Within HSE06, a neutral Y-on-Mn antisite in YMn2B2 in I4/mmm (25-atom cell) is found to have a density of states within about 0.4 eV of the Fermi level of 0.317 states/eV per atom, a spin polarisation near the Fermi level of -5.34 %, a net spin moment of the cell of 24.43 μB and a largest spin moment on one atom of 3.174 μB.
The neutral point defect Ni<sub>Al</sub> (8-fold site) in Al<sub>2</sub>CuNiRu<sub>2</sub> in P4mm (supercell size: 24 atoms) was studied in LDA, where its density of states within about 0.4 eV of the Fermi level equals 0.917 states/eV per atom.
Within HSE06, the neutral point defect V<sub>Au</sub> (next to 3 Au and 11 Nb) in Au<sub>3</sub>Nb<sub>13</sub> in Amm2 (supercell size: 32 atoms) is found to have a density of states within about 0.4 eV of the Fermi level of 0.720 states/eV per atom.
A neutral Al-on-Rh antisite in RhCu2Al4 in Cmmm (42-atom cell) was studied in r²SCAN+D3(BJ)-ATM, where its density of states within about 0.4 eV of the Fermi level equals 0.188 states/eV per atom.
Within r2SCAN, the neutral point defect V<sub>Ti</sub> in In<sub>3</sub>Ti in I4/mmm (supercell size: 36 atoms) is found to have a density of states within about 0.4 eV of the Fermi level of 0.507 states/eV per atom.
Within LDA, Sr2IrCu3Ga4 in P-4m2 is found to have a density of states within about 0.4 eV of the Fermi level of 0.493 states/eV per atom.
A neutral Rh vacancy in Gd4RhIn in F-43m (24-atom cell) was studied in r2SCAN, where its density of states within about 0.4 eV of the Fermi level equals 0.908 states/eV per atom, its spin polarisation near the Fermi level equals 13.00 %, its net spin moment of the cell equals 123.4 μB and its largest spin moment on one atom equals 7.663 μB.
Nb5PdSe8 in P1 (close pair) was studied in HSE06, where its density of states within about 0.4 eV of the Fermi level equals 0.335 states/eV per atom.
Zn substituting for In in Ag5In2Sn in Pmmm (25% Zn) was studied in HSE06, where its density of states within about 0.4 eV of the Fermi level equals 0.263 states/eV per atom.
Within r²SCAN+SOC, the point defect As<sub>Ge</sub> in GeNiZr<sub>4</sub> in I422 (substituted fraction x = 1/4) is found to have a density of states within about 0.4 eV of the Fermi level of 1.030 states/eV per atom.
Within BEEF-vdW, the point defect Mg<sub>Sc</sub> in AlNb<sub>2</sub>Sc in P4/mmm (substituted fraction x = 1/8) is found to have a density of states within about 0.4 eV of the Fermi level of 0.875 states/eV per atom.
NZr<sub>3</sub> in R-3c was studied in rev-vdW-DF2, where its density of states within about 0.4 eV of the Fermi level equals 0.804 states/eV per atom.
The neutral point defect V<sub>Cs</sub> in CsCu<sub>4</sub>S<sub>3</sub> in P4/mmm (supercell size: 32 atoms) was studied in HSE06, where its density of states within about 0.4 eV of the Fermi level equals 0.399 states/eV per atom.
The neutral point defect v<sub>C</sub> (site 7 of 8) in C<sub>8</sub>HfTa<sub>3</sub>V<sub>4</sub> in Pm (supercell size: 32 atoms) was studied in r²SCAN+SOC, where its density of states within about 0.4 eV of the Fermi level equals 0.434 states/eV per atom.
ErPd2Si2 in I4/mmm was studied in HSE06, where its density of states within about 0.4 eV of the Fermi level equals 0.387 states/eV per atom, its spin polarisation near the Fermi level equals -2.95 % and its largest spin moment on one atom equals 3.023 μB. Experiment gives ErPd2Si2 (I4/mmm) an ordered moment of 8.2 μB (for Er, 166Er Mössbauer hyperfine field).
The point defect Si<sub>Ga</sub> in GaMg<sub>3</sub>Ni<sub>2</sub> in Fd-3m (substituted fraction x = 1/4) was studied in PBEsol, where its density of states within about 0.4 eV of the Fermi level equals 0.443 states/eV per atom.